{"compound": "Hf3N", "space_group": "R-3c, No. 167", "method": "r2SCAN", "atomic volume [A^3/atom]": 17}
{"compound": "stannite SnHgCu2Te4", "method": "HSE06", "atomic volume [A^3/atom]": 30}
{"compound": "CuCaSi", "space_group": "P63/mmc, No. 194", "method": "LDA", "atomic volume [A^3/atom]": 19}
{"compound": "BaTaNbO6", "space_group": "Pc", "method": "r²SCANh", "atomic volume [A^3/atom]": 14}
{"compound": "RbBrClF", "space_group": "P21/m, No. 11", "method": "r²SCAN+rVV10", "atomic volume [A^3/atom]": 25}
{"compound": "InCoRh2", "space_group": "Fm-3m, No. 225", "method": "r2SCAN", "atomic volume [A^3/atom]": 15}
{"compound": "Pa3NaO8", "space_group": "R-3m, No. 166", "method": "optB86b-vdW", "atomic volume [A^3/atom]": 14}
{"compound": "Al4CS4", "space_group": "I-4, No. 82", "method": "r2SCAN", "atomic volume [A^3/atom]": 18}
{"compound": "Fe2MgB2", "space_group": "I4/mmm, No. 139", "method": "PBEsol", "atomic volume [A^3/atom]": 10}
{"compound": "ZrHoSb", "space_group": "I4/mmm, No. 139", "method": "r²SCAN+rVV10", "atomic volume [A^3/atom]": 25}
{"compound": "CaGeN2", "space_group": "I-42d, No. 122", "method": "r2SCAN", "atomic volume [A^3/atom]": 13}
{"compound": "cubic cesium strontium chloride", "space_group": "Pm-3m, No. 221", "method": "r²SCAN+rVV10", "atomic volume [A^3/atom]": 36}
{"compound": "MnAgIO6", "space_group": "R3, No. 146", "method": "r²SCAN+U", "atomic volume [A^3/atom]": 14}
{"compound": "Pb3Na", "space_group": "Pm-3m, No. 221", "measured": "volume = 29.13 Å³/atom (diffraction)", "method": "r2SCAN", "atomic volume [A^3/atom]": 29}
{"compound": "Sn2Li", "space_group": "P4/mmm, No. 123", "method": "r2SCAN", "atomic volume [A^3/atom]": 23}
{"compound": "ThNa2TeO6", "space_group": "R-3, No. 148", "method": "r2SCAN", "atomic volume [A^3/atom]": 14}